Simulation summary

Al2GaP2As (P3m1), (11-20) surface, 7.9 Å film | PBE+D3(BJ) | conduction band minimum below the vacuum level 4.29 eV
ordered ZnS0.8Te0.2 (I-4m2), (100) slab, 6.0 Å film | PBE | conduction band minimum below the vacuum level 3.71 eV
Mg3SSeTe (P3m1), (11-20) slab, 10.6 Å film | HSE06@PBE | conduction band minimum below the vacuum level 3.09 eV
GaAlP2 (R3m), (11-20) surface, 3.9 Å film | PBE | conduction band minimum below the vacuum level 3.75 eV
Sb2SSeTe (P2_1/m), two-dimensional structure, 2 layers | r²SCAN+rVV10 | conduction band minimum below the vacuum level 4.54 eV
ordered Sn0.5Ge0.5O2 (Cmmm), (100) slab, 9.8 Å film | vdW-DF-cx | conduction band minimum below the vacuum level 7.23 eV
Sn2S3Se, sheet | SCAN | conduction band minimum below the vacuum level 5.21 eV
SiSeS, two-dimensional structure | PBE | conduction band minimum below the vacuum level 3.22 eV
Mg3H2Cl4 (I4/mmm), (100) slab, 3.6 Å film | revPBE+D3(BJ) | conduction band minimum below the vacuum level 2.90 eV
zinc-blende Si0.5Sn0.5, (110) slab, 8.5 Å film, hydrogen-capped | LAK | conduction band minimum below the vacuum level 3.06 eV
SrCuSb (P6_3/mmc), (11-20) slab, 6.7 Å film | r2SCAN | conduction band minimum below the vacuum level 3.34 eV
monoclinic InSe, two-dimensional structure, 2 layers | PBE+D3(BJ) | conduction band minimum below the vacuum level 3.99 eV; vs observed: InSe (layered, R3m): electron affinity = 4.45 eV (few layers)